DFT results

Formula, Space group, System, Theory, Result, experiment
Cd5 S5 Te1 Zn1, P3m1, -, PBEsol, volume 25.3 Å³/atom, -
BaSc2FeO6, R-3, -, LAK, magnetic moment 0.20 μB/atom, -
C10H10O4S2, P-1, at 6 GPa, SCAN, electron effective mass 1.28 m_e, -
Ba2 O1 Sn2 Y2, I4/mmm, -, r2SCAN, computed band gap 0.00 eV, -
PbSnO3, R-3, -, PBE0-1/3, computed band gap 5.53 eV, "PbSnO3 (Fd-3m): band gap = 2.8 eV (powder, UV-vis diffuse reflectance)"
Ba2 Cu1 Pt1 Sb2, P-6m2, +3% equibiaxial strain in (0001), PBEsol, volume 29.7 Å³/atom, -
La1 Na3 S3, R-3, -, PBEsol, extinction coefficient at 193 nm 1.440, -
Hg2 Pb3 Se5, R-3m, -, r2SCAN, volume 27.0 Å³/atom, -